First-principles data

## B2 iron monoaluminide, -2% [001] uniaxial strain
RPBE results
volume: 12.2 Å³ per atom
lab value: unstrained FeAl (Pm-3m): volume = 12.32 Å³/atom (diffraction)

## NbO₈Ti₃ (P2/m), +1% (010) biaxial strain
vdW-DF-cx results
remark: doubtful
density of states within about 0.4 eV of the Fermi level: 0.299 states/eV per atom

## ordered SnS₀.₅Se₀.₅ (Pmm2), -0.5% [010] uniaxial strain
PBEsol results
calculated band gap: 0.00 eV

## GaB3As2Sb2 (P3m1), at 12 GPa
r2SCAN+D3(BJ) results
density of states within about 0.2 eV of the Fermi level: 0.069 states/eV per atom

## ScGe2SbS5 (P3m1)
rev-vdW-DF2 results
hole mass (harmonic mean over directions): 1.208 m_e

## Cs₂SeBr₆ (cesium hexabromoselenate(IV)) (Fm3̄m)
r2SCAN+D3(BJ)-ATM results
calculated band gap: 2.04 eV

## Ca₂FeH₆ (dicalcium iron hexahydride) (Fm3̄m), using the Ca₂OsH₆ cell parameters
PBEsol results
bulk modulus: 43 GPa

## Heusler LiPd2Ge (Fm-3m)
PBEsol results
bulk modulus: 142 GPa

## K3Li3PAs (R3m), +0.8% biaxial strain in the (0001) plane
PBEsol results
strain normal to the (0001) plane: -0.480 %

## AlB2N2P (Cm)
LDA results
formation energy: -0.65 eV per atom

## N₄PbSi₂ (Pm)
GFN1-xTB (tight binding) results
lowest optical phonon at the zone centre (negative if imaginary): 54.46 cm⁻¹

## BN₂Sc (P3m1)
PBE results
remark: doubtful: the cell is unstable against strain in DFT
elastic constant C11: -17640 GPa
elastic constant C12: 17930 GPa
elastic constant C13: 140.1 GPa
elastic constant C33: 392.4 GPa
elastic constant C44: -1730 GPa